Q: What does B3LYP give for Mg₃SrSiN₄ (space group I4₁/a) (r²SCAN-relaxed geometry)?
A: The theoretical lowest direct bandgap is 4.67 eV.

Q: What does BEEF-vdW give for SrHfO₃ (strontium hafnate) (space group Pnma)?
A: The theoretical lowest direct bandgap is 4.32 eV.
Experimentally, SrHfO3 (Pnma) has a band gap of 6.1 eV (film, spectroscopic ellipsometry).